First-principles data

Formula	Symmetry	Case	experiment	Theory	Remark	Result
L12 VIr3	-	Fe_Ir center, 8.33% Fe doping	-	PBEsol	-	near-Fermi-level density of states (DOS, window half-width ≈ 0.4 eV) 0.673 states/eV per atom; spin polarization near EF -10.98 %; total magnetization of the cell 1.003 μB; maximum atom-resolved spin moment 1.188 μB
Fe4 Hf1 Pd1	F-43m	neutral Pd_Hf center, 24-atom supercell, referenced to the pure elements	-	r2SCAN+rVV10	doubtful: it includes the strain energy of another functional's geometry	formation enthalpy 1.37 eV
Al1 As4 B1 Ga2	P-42m	neutral B_As center, 64-atom supercell, referenced to the pure elements	-	HSE06	doubtful: it includes the strain energy of another functional's geometry	formation enthalpy 3.31 eV
Ni3Ti-type TiPd3	-	Ba_Ti center (site 2 of 2), sublattice concentration 1/12	-	r2SCAN	doubtful: the average over energy may be far from the value at the Fermi level itself, and can even change the other way	near-Fermi-level density of states (DOS, window half-width ≈ 0.4 eV) 0.283 states/eV per atom
TiNb2Ru6Al3	C2/m	Cd substituting for Al (site 2 of 2), 1 in 6	-	HSEsol	-	near-Fermi-level density of states (DOS, window half-width ≈ 0.4 eV) 0.433 states/eV per atom
HgGa4Sb4Se	R3m	Zn substituting for Ga (site 4 of 4), 1 in 16	-	r2SCAN	-	substitution energy 0.45 eV
Y2Zn2Al	P4/mbm	(100) surface, 6.9 Å film	-	HSE12	-	WF 2.89 eV
Ba2PdAg3Sb4	P-4m2	Cd substituting for Ag (4-fold site), 1 in 12	-	N12	-	near-Fermi-level density of states (DOS, window half-width ≈ 0.4 eV) 0.413 states/eV per atom
β-NaS	-	-	formation enthalpy = -398 kJ/mol for Na2S2, or -1.03 eV/atom (powder, 298.15 K, experimental value quoted from the National Bureau of Standards tables)	PBEsol	-	E_f -0.84 eV/atom
Co6 Ir6 Mo1 Ta2 W1	Imm2	-	-	LDA	doubtful: the result may owe much to the strain of another method's geometry	near-Fermi-level density of states (DOS, window half-width ≈ 0.4 eV) 0.764 states/eV per atom
Cd1 Pb1 S4 Sn2	Pm	-	-	GLLB-SC	-	harmonic average of the effective mass of holes over crystal directions 0.246 m_0
Mg2Ir3Sb	P-3m1	(10-10) surface, 3.8 Å film	-	r2SCAN+SOC	doubtful: it includes the strain energy of another functional's geometry	surface energy σ 1.76 J/m2
hexagonal diamond Si	P63/mmc	S substituting for Si, 1 in 36	undoped Si (4H, P63/mmc): optical gap = 1.2 eV (single crystal)	mBJ	-	calculated largest energy gap near the Fermi level 0.478 eV; calculated highest occupied to lowest unoccupied eigenvalue gap 0.104 eV
D019 Ti3In	P6_3/mmc	Pb_Ti center, sublattice concentration 1/18	-	r2SCAN	doubtful: the average over energy may be far from the value at the Fermi level itself, and can even change the other way	near-Fermi-level density of states (DOS, window half-width ≈ 0.4 eV) 1.109 states/eV per atom
Cr3 Fe1 Nb2	R-3m	-	-	HSE06	-	near-Fermi-level density of states (DOS, window half-width ≈ 0.4 eV) 0.382 states/eV per atom; spin polarization near EF 18.30 %; maximum atom-resolved spin moment 3.042 μB
Sr2Ca2Bi2S	I4/mmm	(100) surface, 10.3 Å film	-	PBEsol	-	surface energy σ 0.55 J/m2
Hf2TiV2S10	P-3m1	neutral Ti-on-V antisite, 45-atom cell	-	r2SCAN+rVV10	-	near-Fermi-level density of states (DOS, window half-width ≈ 0.4 eV) 0.286 states/eV per atom; spin polarization near EF 77.23 %; total magnetization of the cell 5.026 μB; maximum atom-resolved spin moment 1.272 μB
As2 Au1 Cs3 K2(11-20)	R-3m	14.9 Å thin film	-	r2SCAN	-	ionisation energy 2.19 eV
Co1 H6 Li1 Na2	P-3m1	neutral O_i center, 60-atom simulation cell	-	HSE06	-	calculated largest energy gap near the Fermi level 4.020 eV; calculated highest occupied to lowest unoccupied eigenvalue gap 4.020 eV
Ti2IrGe2	C2/m	-	-	r2SCAN	-	lattice parameter a 9.641 Å; length of lattice vector b 3.917 Å; cell length c 9.434 Å; density 8.948 g/cm³; average nearest-neighbour interatomic distance 2.526 Å; conventional unit-cell parameter β 115.5 deg
Au1 Zn5(10-10)	P-62m	8.2 Å thin film	-	HSE06	doubtful	near-Fermi-level density of states (DOS, window half-width ≈ 0.2 eV) 0.241 states/eV per atom
Ga2GeTe	I-42d	-	-	PBEsol	-	GH 29.67 GPa; Hill-averaged Young's modulus 74.90 GPa; second-order elastic constant C11 79.49 GPa; second-order elastic constant C12 39.56 GPa; second-order elastic constant C13 38.15 GPa; second-order elastic constant C33 81.85 GPa
In3 La3 Ni1 Pt2(10-10)	P-62m	6.6 Å thin film	-	PBEsol	-	near-Fermi-level density of states (DOS, window half-width ≈ 0.2 eV) 0.832 states/eV per atom
LaBiO3	Pnma	-	-	LDA	-	harmonic average of the effective mass of holes over crystal directions 1.268 m_0